[PBEsol] In2Au6Ge (space group C2/m), keeping the Au6In2Ag lattice: density of states within about 0.2 eV of the Fermi energy = 0.357 states/eV per atom
[HISS] Ta2PdS6 (space group C2/m), +1.5% biaxial strain in the (001) plane: calculated band-gap energy = 0.76 eV; vs experiment: Ta2PdS6 (C2/m): band gap 0.82 eV (nanostructure, 3 layers)
[r2SCAN] Cu3Au-type Pt3Ti: unit-cell parameter a = 3.921 angstrom, calculated density = 17.44 g/cm3, mean nearest-neighbour distance = 2.772 angstrom, shortest center-to-vertex distance in the Ti coordination polyhedron = 2.772 angstrom, d_max from Ti to its first coordination shell = 2.772 angstrom; vs experiment: a = 3.916 Å (experimental value quoted from earlier literature)
[PBEsol] MnCa3N3 (space group Cmcm) (remark: not the ground state): maximum atom-resolved spin moment = 1.567 μ_B